[GFN1-xTB (tight binding)] In5P4As in I-4: elastic stiffness coefficient c44 = 29.31 GPa, Hill-averaged Poisson ratio = 0.345, empirical-model Hv = 3.375 GPa, polycrystalline longitudinal sound velocity = 4.443 km/s, aggregate shear-wave velocity VS = 2.163 km/s, Debye temperature (elastic) = 241.6 K
[PW91] cubic Pd in Fm-3m, no. 225, (001)-plane biaxial strain: -3%: mean atomic volume = 15 Å³ per atom; vs experimental value: unstrained Pd (Fm-3m): volume = 14.75 Å³/atom (diffraction)
[PBE+U] tetragonal CaGd2HgO5 in I4/mcm, no. 140: lattice constant a = 6.632 Å, c-axis length = 12.34 Å
[DFT (PBE)] InGa3Al2P6 in Cm: mean atomic volume = 22 Å³ per atom
[DFT (PBEsol)] tetragonal Li2HgSiTe4 in I-42m, no. 121 (remark: without LO-TO splitting): top zone-centre optical mode = 375 cm-1
[r2SCAN meta-GGA] hexagonal In2ScGaO6 in P-6m2, no. 187: electron effective mass m* = 0.27 m_0
[PBEsol0] zincblende GaAs in F-43m, no. 216, (001)-plane biaxial strain: +1.5%: theoretical E_gap = 1.5 eV; vs experimental value: unstrained GaAs (zincblende, F-43m): band gap = 1.43 eV
[DFT-LDA] hcp Ir in P63/mmc, -1% biaxial strain in the (0001) plane: theoretical E_gap = 0.0 eV; vs experimental value: unstrained Ir (fcc, Fm-3m): band gap = 0 eV (a metal, no gap)
[DFT (PBE)] Ca3PBi in Pm-3m: theoretical lowest direct bandgap = 0.166 eV
[RPBE] MoSeTe, two-dimensional structure, biaxial in-plane strain ε = +4.5%: theoretical E_gap = 0.0 eV
[DFT (PBE)] monoclinic Sn3Si2GeO12 in P2, no. 3, at 5 gigapascals: theoretical E_gap = 2.0 eV
[DFT-LDA] trigonal W4S5Se3 in P3m1, no. 156, (0001)-plane biaxial strain: -1%: electron effective mass m* = 0.46 m_0
[HSE06@PBE] tetragonal YAlN2 in I4_1/amd, no. 141: theoretical E_gap = 2.3 eV
[DFT (PBEsol)] tetragonal CuInV2O6 in P4/mmm, no. 123 (remark: doubtful): maximum site-projected spin moment = 0.231 Bohr magnetons
[r2SCAN meta-GGA] VWSe4, two-dimensional structure, with the lattice vectors of NbWSe4: density of states N(E) averaged over approximately EF ± 0.2 eV = 0.512 states/eV per atom
[SevenNet-0+D3(BJ) (machine-learned potential)] cubic Hg4SeTe3 in P-43m, no. 215 (remark: without LO-TO splitting): top zone-centre optical mode = 143 cm-1
[PET-OMAD-S (machine-learned potential)] cubic KSbO3 in Fd-3m, no. 227: total-energy difference E − E_R-3 = 28.27 meV/atom
[HSE06 hybrid DFT] WMo3Se12, two-dimensional structure: theoretical E_gap = 0.0 eV
[DFT (PBE)] RbFePBr in Cc (remark: doubtful): mean atomic volume = 29 Å³ per atom
[MACE-MPA-0 (machine-learned potential)] CaTiO3 in R3m: mean atomic volume = 12 Å³ per atom; vs experimental value: CaTiO3 (Pnma): volume = 11.17 Å³/atom (diffraction)
[bond-order (force field)] sphalerite-type CdTe, uniaxially strained by +1% along [111], zero transverse strain (remark: without LO-TO splitting): top zone-centre optical mode = 182 cm-1; vs experimental value: unstrained CdTe (F-43m): highest zone-centre phonon = 141 cm⁻¹ (Raman scattering)
[MACE-MPA-0 (machine-learned potential)] orthorhombic InGaZnO4 in Imma, no. 74, form 1 of Imma as input structure: mean atomic volume = 12 Å³ per atom
[DFT (PBEsol)] orthorhombic CuSn4 in Ccce, no. 68, uniaxial [010] strain of -2%: density of states N(E) averaged over approximately EF ± 0.2 eV = 0.454 states/eV per atom
[r²SCAN+rVV10] trigonal Al3As2Sb in P3m1, no. 156, (10-10)-plane biaxial strain: +1.5%: electron effective mass m* = 0.34 m_0
[DFT (PBEsol)] tetragonal SrAuSi3 in I4mm, no. 107, (001)-plane biaxial strain: +1.5% (remark: without LO-TO splitting): top zone-centre optical mode = 357 cm-1
[r²SCAN+rVV10] trigonal TiMo2NbS8 in P3m1, no. 156: density of states N(E) averaged over approximately EF ± 0.4 eV = 0.279 states/eV per atom
[HSEsol] rhombohedral TiBiFe2O6 in R3, no. 146: net spin moment = 0.1 μB per atom
[DFT (PBE)] Mg2BePAs in P3m1 (remark: without LO-TO splitting): top zone-centre optical mode = 386 cm-1
[r2SCAN meta-GGA] BaPbHfZrO6 in Pmmm, +1% uniaxial strain along [010]: strain energy = 1.044 meV/atom, uniaxial stress (tension positive) = 2.305 GPa
[DFT-LDA] trigonal BaCaSb4O12 in P-31m, no. 162 (remark: doubtful: it includes the strain energy of another functional's geometry): enthalpy of formation = -2.2 eV/atom
[DFT (PBE)] tetragonal In2AlAs3 in I-4m2, no. 119, (110)-plane biaxial strain: -1.2% (remark: without LO-TO splitting): top zone-centre optical mode = 335 cm-1
[DFT (PBEsol)] InSe, sheet: directionally averaged hole effective mass (harmonic mean) = 0.645 m_0